thortveitite (scandium pyrosilicate) [#12], +1% [001] uniaxial strain
functional: MACE-MPA-0+D3(BJ) (machine-learned potential)
cell volume per atom: 11.7 Å³/atom
measured: unstrained Sc2Si2O7 (C2/m): volume = 11.47 Å³/atom (diffraction)

Zr₂HfSc₃P₆ [#12]
functional: HSE06 hybrid DFT
cell volume per atom: 18.3 Å³/atom

NaSbSe₂ [#166], biaxial ε∥ = +1.5%, (112̄0) plane
functional: DFT-LDA
cell volume per atom: 24.9 Å³/atom

Ga3P2As [P3m1], -1.5% biaxial strain in the (0001) plane
functional: MACE-MPA-0+D3(BJ) (machine-learned potential)
cell volume per atom: 20.7 Å³/atom

PdGeSe₄ [#10]
functional: r2SCAN+rVV10
cell volume per atom: 22.5 Å³/atom

fcc platinum, +2% [001] uniaxial strain
functional: r2SCAN meta-GGA
cell volume per atom: 15.3 Å³/atom
measured: unstrained Pt (Fm-3m): volume = 15.08 Å³/atom (diffraction)

CsRbHg2Bi2 [P4mm]
functional: DFT (PBEsol)
cell volume per atom: 37.4 Å³/atom

AuAg [Pmmn]
functional: DFT (PBEsol)
cell volume per atom: 16.8 Å³/atom

CdGeBi₂ [#122]
functional: DFT (PBEsol)
cell volume per atom: 34.2 Å³/atom

Ga₂InN₂As [#156], at 15 GPa
functional: DFT-LDA
cell volume per atom: 14.2 Å³/atom

C₆Br₄O₆Ru₂ [#12], at 1 GPa
functional: PET-OMat-S+D3(BJ) (machine-learned potential)
cell volume per atom: 18.4 Å³/atom

B₂PAs [#122], biaxial ε∥ = +0.8%, (100) plane
functional: GFN1-xTB (tight binding)
cell volume per atom: 12.6 Å³/atom